Simulation summary

compound; symmetry; system; theory; remark; result; experimental value
InSc2AlN4; P3m1, No. 156; -; MACE-MPA-0 (machine-learned potential); -; wavenumber of the lowest-lying optical phonon at the Brillouin zone centre (negative if imaginary) 86.08 cm-1; -
NiCu; P4/nmm, No. 129; -; optB88-vdW; -; net magnetic moment μ 0.2 Bohr magnetons per atom; -
TaVO5; I4mm, No. 107; pressurized to 6 GPa; PW91; -; calculated band gap 0.3 eV; -
t-hafnium oxide; -; (001)-plane biaxial strain: +1.5%; HSE06@PBE; -; calculated direct gap Eg,dir 6.375 eV; unstrained HfO2 (phase not stated): smallest direct gap 5.9 eV
Na6CdCl8; Fm-3m; -; DFT (PBEsol); -; "wavenumber of the lowest-lying optical phonon at the Brillouin zone centre (negative if imaginary) 67.74 cm-1; average electronic part of the relative permittivity 2.659; directionally averaged long-wavelength refractive index 1.631; linear birefringence (e-ray index minus o-ray index) 0.000"; -
CrMnBi2; P-3m1, No. 164; -; PET-OMat-S (machine-learned potential); -; wavenumber of the lowest-lying optical phonon at the Brillouin zone centre (negative if imaginary) 85.25 cm-1; -
zincblende SiGe; F-43m, No. 216; -; GFN1-xTB (tight binding); -; average volume per atom 23 Å³ per atom; -
TiTaWMo; Cmm2; +1.6% biaxial strain in the (010) plane, other dimensions held; PW91; -; calculated band gap 0.0 eV; -
Al2PAs; R3m, No. 160; -; DFT (PBE); -; E_form -0.6 eV atom⁻¹; -
W3MoO12; P4, No. 75; ε = +2% along [001], all other strain components zero; SevenNet-0 (machine-learned potential); -; "strain energy 3.057 meV atom⁻¹; uniaxial stress (tension positive) 3.206 GPa"; -
1T-SnSe2; P-3m1; -; PBE+D3; -; calculated band gap 0.4 eV; band gap 1.03 eV (n-type)
WMoS4; -; sheet; DFT (PBEsol); -; E_form -0.9 eV atom⁻¹; -
OsMnCoSi; F-43m, No. 216; -; MACE-MPA-0 (machine-learned potential); -; "vL (polycrystal) 5.572 km s⁻¹; S-wave velocity of the polycrystalline material 2.956 km s⁻¹; elastic-constant Debye temperature TD 426.8 K"; -
rutile tin dioxide; P4_2/mnm, No. 136; pressurized to 4.5 GPa; DFT (PBE); -; average electron effective mass 0.19 mₑ; SnO2 (P42/mnm) at ambient pressure: electron mass 0.3 m_e (density-of-states)
SiF4 (silicon tetrafluoride); I4/mmm, No. 139; pressurized to 2 GPa; r2SCAN+D3(BJ); -; "a 3.542 Å; ρ_calc 3.571 g/cm³; average nearest-neighbor distance 1.660 Å; average distance from the Si site to its 6 nearest neighbors 1.709 Å"; SiF4 (I-43m) at ambient pressure: density 2.18 g/cm³
GaAl3O6; R3, No. 146; [0001] axis strained uniaxially by +3%; HSE06@PBE; -; calculated direct gap Eg,dir 6.427 eV; GaAl3O6 (alloy, R-3c): band gap 7.88 eV (film, XPS energy-loss onset)
LiCo2GaO4; C2/m, No. 12; -; DFT (PBE); doubtful; near-Fermi-level density of states (DOS, window half-width ≈ 0.2 eV) 0.080 states/eV per atom; -
BaAl2TiO6; R32, No. 155; -; DFT (PBEsol); -; "ρ_calc 5.172 g/cm³; average nearest-neighbor distance 1.926 Å; a 5.291 Å; unit-cell edge length c 13.31 Å; average distance from the Ti site to its 3 nearest neighbors 1.902 Å"; -
NbW2Mo; Pm, No. 6; -; DFT (PBE); without LO-TO splitting; highest phonon wavenumber at q = 0 (without LO–TO splitting) 250 cm-1; -
YHO2; Pnma; on the lattice of ScHO2; DFT (PBE); -; "average nearest-neighbor distance 1.401 Å; average distance from the Y site to its 6 nearest neighbors 2.188 Å"; -
Pr2Mn3Ge; Ama2, No. 40; -; DFT (PBE); -; average volume per atom 19 Å³ per atom; -
Zn2PCl; -; sheet; PBE0@PBE; -; calculated direct gap Eg,dir 1.835 eV; -
Cd2SSe; I2_12_12_1, No. 24; (001)-plane biaxial strain: +1%; DFT-LDA; -; calculated direct gap Eg,dir 0.421 eV; -
Mg2AgSn2; I41/amd; +0.75% biaxial strain in the (100) plane; DFT (PBEsol); -; "near-Fermi-level density of states (DOS, window half-width ≈ 0.2 eV) 0.421 states/eV per atom; ⟨σ∥⟩ (tension positive) 0.698 GPa"; -